Calculated properties

| formula | symmetry | system | theory | result | lab value |
|---|---|---|---|---|---|
| CdSnZn2Te4 | I-4, No. 82 | - | AM05 | theoretical lowest direct band-gap energy E_dir 1.518 eV | - |
| C8H10 | Pbca | -4.5% biaxial strain in the (100) plane | HSE06+D3 | theoretical lowest direct band-gap energy E_dir 7.080 eV | - |
| scheelite-type zirconium(IV) silicate | - | biaxially strained by +0.75% in the (110) plane | CAM-B3LYP | theoretical lowest direct band-gap energy E_dir 9.475 eV | - |
| Na2TiF6 (disodium hexafluorotitanate) | P-31m, No. 162 | lattice fixed to that of Ag2TiF6 | DD-PBE0 | theoretical lowest direct band-gap energy E_dir 10.45 eV | - |
| CdTiO3 (cadmium metatitanate) | Pmc21, No. 26 | - | HSE06 hybrid DFT | theoretical lowest direct band-gap energy E_dir 3.822 eV | CdTiO3 (Pnma): band gap 2.8 eV (powder, diffuse reflectance) |
| MgO (magnesium monoxide) | R3m, No. 160 | - | PBE0-1/3 | theoretical lowest direct band-gap energy E_dir 6.740 eV | MgO (Fm-3m): band gap 7.7 eV (approximate) |
| Mo2O2ICl7 | P1 | at 2 GPa | M06-SX | theoretical lowest direct band-gap energy E_dir 1.432 eV | - |
| Mg2La3LuO8 | Amm2 | - | DD-RSH-CAM | theoretical lowest direct band-gap energy E_dir 5.244 eV | - |
| AuBiOSe | P4/nmm | - | r2SCAN meta-GGA | theoretical lowest direct band-gap energy E_dir 0.628 eV | - |
| cubic barium metatitanate | Pm-3m, No. 221 | - | HSE06 hybrid DFT | theoretical lowest direct band-gap energy E_dir 3.326 eV | band gap 3.41 eV (thermal gap from high-temperature equilibrium conductivity (above 600 C), conductivity minimum vs PO2) |
| RbNa5As2 | Immm, No. 71 | biaxially strained by +0.5% in the (010) plane | HSE06 hybrid DFT | theoretical lowest direct band-gap energy E_dir 0.357 eV; ΔE vs. the undeformed cell 0.400 meV/atom; avg. in-plane stress (+ = tension) 0.183 GPa | - |
| AgH4C2N3O2 | P21/c, No. 14 | - | evGW0@r2SCAN | theoretical lowest direct band-gap energy E_dir 4.898 eV | - |